First-principles data

1. InScCdO4 [R3m, no. 160], uniaxial strain ε = +1.5% along [0001]: DFT (PBE) volume per atom 14.3 Å³/atom
2. Zr2Ir [I4/mcm], +1% biaxial strain in the (001) plane: DFT (r2SCAN) near-Fermi-level density of states (DOS, window half-width ≈ 0.2 eV) 1.020 states/eV per atom, strain-induced change in total energy 3.908 meV/atom, average in-plane stress (σxx + σyy)/2 (tensile > 0) 2.972 GPa
3. vanadium monoxide [I4/mmm, no. 139], under an applied pressure of 8 GPa: DFT (PBE) net magnetic moment μ 0.00 μB/atom
4. rock-salt lutetium monosulfide: DFT (PBEsol) formation enthalpy -1.95 eV/atom; vs experimental value: formation enthalpy -416.6 kJ/mol (powder, 298 K, Knudsen effusion mass spectrometry with Gibbs-Duhem integration)
5. aluminum telluride [R3, no. 146]: GW (G0W0 from PBE) calculated Eg^dir 1.707 eV; vs experimental value: Al2Te3 (wurtzite, P63mc): optical gap 2.2 eV (300 K)
6. 1T-rhodium ditelluride: DFT-LDA calculated band gap Eg 0.00 eV; vs experimental value: RhTe2 (pyrite type, Pa-3): band gap 0 eV (a metal, no gap)
7. In2CO [R3m]: DFT (PBE) D_calc 6.245 g/cc, average nearest-neighbor distance 2.206 angstrom, lattice parameter a 3.676 angstrom, unit-cell edge length c 17.56 angstrom, mean In-site bond distance (CN = 4) 2.236 angstrom
8. wurtzite InN [P63mc]: DFT (PBE) (remark: doubtful) second-order elastic constant C44 45.86 GPa, Voigt-Reuss-Hill Poisson ratio ν_VRH 0.312, Vickers hardness (empirical model) 7.843 GPa, aggregate compressional wave velocity VP 5.353 km s⁻¹, polycrystalline shear wave velocity 2.795 km s⁻¹, Debye temperature from elastic wave velocities 368.8 K; vs experimental value: Vickers hardness 11.2 GPa, Debye temperature 660 K (298 K); InN (P63mc): C44 55 GPa (film, grazing-incidence inelastic x-ray scattering)
9. AlTaO4 [I41/a]: MACE-MPA-0 (machine-learned potential) formation enthalpy -3.04 eV/atom
10. rutile vanadium dioxide, FM: DFT (PBEsol) volume per atom 9.6 Å³/atom; vs experimental value: VO2 (P42/mnm): volume 9.77 Å³/atom (diffraction)
11. W3GeSi5 [Cm, no. 8], uniaxial strain ε = +1.5% along [010]: revTPSS (remark: doubtful) near-Fermi-level density of states (DOS, window half-width ≈ 0.2 eV) 0.091 states/eV per atom
12. Al2PtIr [P4/mmm, no. 123]: DFT (PBE) lattice parameter a 2.898 angstrom, unit-cell edge length c 6.805 angstrom, D_calc 12.82 g/cc, average nearest-neighbor distance 2.639 angstrom, shortest Al nearest-neighbour distance 2.614 angstrom, longest Al–X distance (X = first-shell neighbor) 2.898 angstrom
13. WCrN2 [Cm, no. 8]: DFT (PBEsol) volume per atom 10.4 Å³/atom
14. PdPtFe2 [Pmm2, no. 25], in the unit cell of Fe2PtNi: DFT-LDA near-Fermi-level density of states (DOS, window half-width ≈ 0.4 eV) 0.897 states/eV per atom, spin polarisation near the Fermi level -22.34 %, max. atomic spin moment ms 2.895 μB
15. WTa3C4 [P-1, no. 2], 42% unlike-species pairs, C2/m ordering: DFT (PBE) near-Fermi-level density of states (DOS, window half-width ≈ 0.4 eV) 0.336 states/eV per atom, total energy with respect to the C2/m configuration with 46% unlike-atom pairs 1.797 meV/atom
16. Co4HfZrSi4 [C2/m], +5.4% shear strain between [001] and [010]: DFT (PBE) average nearest-neighbor distance 2.353 angstrom, shortest Hf nearest-neighbour distance 2.823 angstrom, longest Hf–X distance (X = first-shell neighbor) 3.052 angstrom